Calculated properties

crystal & symmetry & case & functional & result & measured \\
\hline
Pd₇GaAs₂ (palladium gallium arsenide) & I4/mmm, No. 139 & (116) slab & r2SCAN meta-GGA & vacuum work function 4.82 eV & - \\
Ti₈O₁₅ (titanium oxide) & Cmm2, No. 35 & - & r2SCAN meta-GGA & average surface energy of the equilibrium crystal shape 0.79 J m-2; flatness of the Wulff construction 1.16; elongation of the equilibrium crystal shape 1.2; E_form (5 nm NP) -3.152 eV/atom & - \\
Hf₂CN & Fd3̄m, No. 227 & - & r2SCAN meta-GGA & density 13.19 g/cm³; decomposition energy (negative if stable) 8 meV per atom; E_coh 7.84 eV/atom; DOS(EF) 0.22 per eV per atom & - \\
RbHf5N6 & P-3m1 & - & r2SCAN meta-GGA & fraction of the Wulff shape covered by the predominant {hkl} family 69 %; elongation of the equilibrium crystal shape 1; sphericity (Wulff construction) 0.60; E_form (5 nm NP) -1.599 eV/atom & - \\
ZnAlSiN₃ & P2₁, No. 4 & - & r2SCAN meta-GGA & ΔEf -1.18 eV/atom & - \\
Y₃Ir₃Si (yttrium iridium silicide) & C2/m, No. 12 & - & r2SCAN meta-GGA & energy cost of the most favourable interchange of two atoms of different species 1.43 eV & - \\
Ta₂Te₂O₁₁ & Imm2, No. 44 & - & r2SCAN meta-GGA & V/N 18.5 Å³/atom & - \\
PaPt₂In intermetallic & P2₁/m, No. 11 & - & r2SCAN meta-GGA & V/N 20.7 Å³/atom & - \\
LiFeSiO₄ & R3, No. 146 & - & r²SCAN+U & elastic shear modulus 35 GPa; modulus of elasticity 93 GPa & - \\
ScZr₂Ta₃C₆ (scandium zirconium tantalum carbide) & C2/m, No. 12 & - & r2SCAN meta-GGA & ΔEf -0.89 eV/atom & - \\
ordered LiIn₀.₅Ga₀.₅Te₂ & I4̄, No. 82 & - & r²SCAN+rVV10 & density 4.74 g/cm³; decomposition energy (negative if stable) 1 meV per atom; E_coh 3.10 eV/atom & - \\
Hf₃HgB₅ (hafnium mercury boride) & P3̄m1, No. 164 & - & r2SCAN meta-GGA & V/N 11.8 Å³/atom & - \\
Sr₁₆W₇PoO₄₀ & P1, No. 1 & - & r²SCANh & calculated fundamental gap including spin–orbit effects 3.67 eV; density 6.60 g/cm³; decomposition energy (negative if stable) 14 meV per atom & - \\
CuZrNS & R3̄m, No. 166 & - & HSE06 hybrid DFT & calculated E_gap 1.44 eV & - \\
SbAsTe₃ & P3c1, No. 158 & spin-unpolarized & r²SCAN+rVV10 & ΔEf -0.04 eV/atom & - \\
Y₂Tc₃Ga intermetallic & P6₃/mmc, No. 194 & - & r2SCAN meta-GGA & density 8.16 g/cm³; E_coh 5.32 eV/atom; DOS(EF) 0.618 per eV per atom & - \\
Pt₇Ge (platinum germanide) & Fm3̄m, No. 225 & neutral V_{Pt} & r²SCAN with the RPA's correction & RPA-corrected E_f(V_Pt) 0.86 eV & - \\
hexagonal Mn₅Si₃ & P6₃/mcm, No. 193 & - & r2SCAN meta-GGA & V/N 12.7 Å³/atom & volume = 12.44 Å³/atom (diffraction) \\
Nb₈O₉N₇ & Pmm2, No. 25 & - & r2SCAN meta-GGA & density 5.25 g/cm³; decomposition energy (negative if stable) 70 meV per atom; E_coh 6.63 eV/atom; DOS(EF) 0.11 per eV per atom & - \\
Mg₂ThS₄ (magnesium thorium sulfide) & Pnma, No. 62 & - & r2SCAN meta-GGA & density 4.71 g/cm³; decomposition energy (negative if stable) 70 meV per atom; E_coh 4.91 eV/atom & - \\
IrCd₄ intermetallic & Im3̄m, No. 229 & - & r2SCAN meta-GGA & magnetic moment 0.00 μB per atom & - \\
VMo2Si6 & Immm & (301) surface & r2SCAN meta-GGA & surface energy γ 2.34 J m-2 & - \\
TaW₂MoTcO₁₅ & P2₁, No. 4 & - & HSE06 hybrid DFT & calculated smallest direct gap 1.77 eV & - \\
Rb2LiSc5Ta2W6O32 & P2 & - & HSE06 hybrid DFT & magnetic moment 0.00 μB per atom & - \\
V₅O₁₂ (vanadium oxide) & C2, No. 5 & - & r²SCAN+U & V/N 11.4 Å³/atom & - \\
Sc₃Ta₂Pb₂B₈ (scandium tantalum lead boride) & P6̄m2, No. 187 & - & a learned potential, on slabs that it relaxed and DFT didn't & Wulff-averaged surface energy from slabs optimized by a machine learning interatomic potential without DFT relaxation 0.98 J m-2; Wulff area fraction of the main facet family from slabs relaxed with a machine-learning potential but not with DFT 72 %; flatness of the Wulff construction from slabs optimized with a machine-learned interatomic potential and not with DFT 4.84; elongation of the Wulff polyhedron based on surface slabs relaxed by a machine-learned force field instead of DFT 1; ECS sphericity from MLFF-relaxed slabs without DFT relaxation 0.62 & - \\
Pb₂Rh₂O₇ pyrochlore & - & - & SCAN & V/N 11.9 Å³/atom & - \\
V₄O₉ (vanadium oxide) & Pbcn, No. 60 & - & r²SCAN+U & elastic shear modulus 33 GPa; modulus of elasticity 77 GPa & - \\
Cu3Cd2Zn2Al3Te8Se2 & C2 & interstitial H & r²SCAN, against HSE06's band edges & donor CTL below the CB minimum 0.95 eV; acceptor ionization energy 0.66 eV; ionisation energy of the defect's deepest level with respect to the closer band edge 0.66 eV; formation energy of interstitial H⁺ with the Fermi level at the valence band maximum 1.19 eV & - \\
HfPt₅Si (hafnium platinum silicide) & P4/mmm, No. 123 & (001) slab & r2SCAN meta-GGA & surface energy γ 1.85 J m-2 & - \\
LiBa₂₄Sb₆I₂₉ & Cm, No. 8 & - & HSEsol & calculated E_gap 0.44 eV & - \\
ordered ZnSn₀.₅Si₀.₅As₂ & I4̄, No. 82 & - & r²SCAN+rVV10 & magnetic moment 0.00 μB per atom & - \\